## ScMgNO (space group P4/mmm, #123)
DFT-r2SCAN results
volume: 11 A^3/atom

## Mg₆NPAs₂ (space group Fm3̄m, #225)
r2SCAN+rVV10 results
volume: 18 A^3/atom

## TaS (space group R3̄m, #166)
SCAN+rVV10 results
volume: 15 A^3/atom

## α-HgS, (101̄0) in-plane biaxial strain of -3%
rev-vdW-DF2 results
volume: 24 A^3/atom
lab value: unstrained HgS (P3221): volume 23.55 Å³/atom (diffraction)